| crystal | space group | case | method | remark | result | measured |
|---|---|---|---|---|---|---|
| δ-AuSn | P63/mmc | Pt substituting for Au, 1 in 16 | r2SCAN | - | DOS within ~0.4 eV of E$_{F}$ 0.324 states/eV per atom | - |
| PbCd$_{3}$SeTe$_{3}$ | Pmm2 | neutral Se$_\text{Te}$ (next to 3 Cd and 1 Pb), 32-atom supercell, referenced to the pure elements | PET-MAD-S 1.6 (machine-learned potential) | - | ΔE$_{f}$ -0.3 eV | - |
| (100)-oriented PuMn$_{2}$Si$_{2}$ surface | I4/mmm | 5.7-Å-thick slab | LDA | doubtful | surface formation energy 2.5 J m⁻² | - |
| Hf$_{2}$Pt$_{8}$AlNi$_{5}$ | Cm | middle dopant pair | PBEsol | doubtful: the cells may differ in a second way, such as a distortion that only some of them made, so their differences needn't come from the stated change | pair interaction energy (negative = attractive) 1.446 eV | - |
| ordered Sn$_{0.0625}$Si$_{0.4375}$Ge$_{0.5}$ | P$\bar{4}$2m | neutral V$_\text{Si}$ (site 3 of 4), 32-atom supercell, referenced to the pure elements | HSE06 | doubtful: it includes the strain energy of another functional's geometry | ΔE$_{f}$ 3.0 eV | - |
| VOCl | Pmmn | - | r2SCAN+D3(BJ) | - | mean atomic volume 16 Å³/atom | volume = 16.44 Å³/atom (diffraction) |
| Fe$_{5}$Co$_{2}$Ni | I4/mmm | neutral Ni$_\text{Fe}$ (next to 8 Fe), supercell of 32 atoms | PBEsol | - | average outward relaxation of the first-neighbor shell around the defect 0.008 Å; maximum host-atom displacement 0.014 Å | - |
| Mg14YSn | Amm2 | neutral C interstitial, 32-atom cell, from the pure elements | HSE06 | doubtful: it includes the strain energy of another functional's geometry | ΔE$_{f}$ 0.5 eV | - |
| IrAl$_{5}$ | I4/mcm | neutral Kr$_\text{i}$, supercell size: 24 atoms, chemical potential limit: Ir-rich | PET-MAD-S 1.6 (machine-learned potential) | - | ΔE$_{f}$ 7.1 eV | - |
| (110)-oriented FePd$_{2}$Zn surface | P4/mmm | 3.9-Å-thick slab | r2SCAN | - | net magnetization 0.9 Bohr magnetons per atom | - |
| ordered Ge$_{0.75}$Si$_{0.25}$ | Pmma | As$_\text{Ge}$ (site 1 of 3), 1 of 24 replaced | r2SCAN | - | a 3.961 Å; b lattice parameter 3.983 Å; cell length c 11.21 Å; mean dopant–neighbour distance over the 4 closest atoms 2.499 Å; relative change in volume per atom 0.317 % | - |
| Ba$_{2}$MgP$_{2}$ | Ibam | neutral V$_\text{Mg}$, 30-atom supercell, referenced to the pure elements | HSE06 | doubtful: it includes the strain energy of another functional's geometry | ΔE$_{f}$ 3.4 eV | - |